Simulation summary

Crystal	Space group	Case	measured	Functional	Calculated band gap [eV]
V$_{8}$AlGe$_{2}$(100) surface	C2/m, No. 12	t$_{film}$ = 10.8 Å	-	HISS	0.00
4H-PbI$_{2}$	-	-	PbI2 (P63mc): band gap 2.46 eV (nanostructure, 6 nm, band-edge photoluminescence peak wavelength)	HSE06@PBE	2.89